First-principles data

HSEsol gives zinc blende gallium phosphide (F-43m) a computed lowest direct band-gap energy E_dir of 2.723 eV. In the lab, it shows a smallest direct gap of 2.76 eV (E0 transition).

PBE0 gives ordered MgS0.5Se0.5 (P-4m2) a computed lowest direct band-gap energy E_dir of 4.404 eV.

PBE gives beta-sodium disulfide (P63/mmc) (pressure: 6 GPa) a computed lowest direct band-gap energy E_dir of 1.390 eV.

PBE predicts that TlPbI3 (thallium lead iodide) (Cmcm) has a computed lowest direct band-gap energy E_dir of 2.163 eV. Experimentally, it has a band gap of 2.3 eV.

LDA predicts that ordered Mg0.25Zn0.75O (P3m1) ((0001) in-plane biaxial strain of +2%) has a computed lowest direct band-gap energy E_dir of 1.163 eV. As measured, Mg0.25Zn0.75O (alloy, P63mc) has a band gap of 3.83 eV (film, optical absorption).

PBE0@PBE predicts that GaAlS3 (Cc) (-0.75% biaxial strain in the (001) plane) has a computed lowest direct band-gap energy E_dir of 4.107 eV.

HSE06 gives the hafnium platinum sulfide HfPtS4 (P2/m) a computed lowest direct band-gap energy E_dir of 1.862 eV.

HSE06 predicts that 3C-silicon carbide (ε_[110] = -0.75%, uniaxial) has a computed lowest direct band-gap energy E_dir of 5.684 eV. In experiments on unstrained SiC (cubic, F-43m), the smallest direct gap is 6.0 eV (300 K).

r2SCAN predicts that antifluorite beryllium carbide has a computed lowest direct band-gap energy E_dir of 4.571 eV.

LDA gives ordered Ge1.5Si1.5N4 (R3) a computed lowest direct band-gap energy E_dir of 3.041 eV.

PBEsol gives ordered Si0.25Ge0.75 (P-4m2) a computed lowest direct band-gap energy E_dir of 0.566 eV.

HSE06 predicts that AlNO4 (P3221) has a computed lowest direct band-gap energy E_dir of 7.548 eV.

PBE gives rhombohedral BTO (R3m) a computed lowest direct band-gap energy E_dir of 3.043 eV. In the lab, BaTiO3 (tetragonal, P4mm) shows a smallest direct gap of 3.13 eV (single crystal, 298 K, from k^2 extrapolation, optical absorption edge).

MS2 gives GaAl2As3 (P3m1) (-1.6% uniaxial strain along [1-100]) a computed lowest direct band-gap energy E_dir of 1.544 eV.

HSEsol gives a two-dimensional structure of WTe2 (tungsten ditelluride) a computed lowest direct band-gap energy E_dir of 1.435 eV.

optB88-vdW gives 3R-tungsten disulfide (pressure: 1 GPa) a computed lowest direct band-gap energy E_dir of 1.840 eV. Experiment gives WS2 (3R, R3m) at ambient pressure a smallest direct gap of 2.06 eV (77 K, A exciton transition energy, exciton binding not added).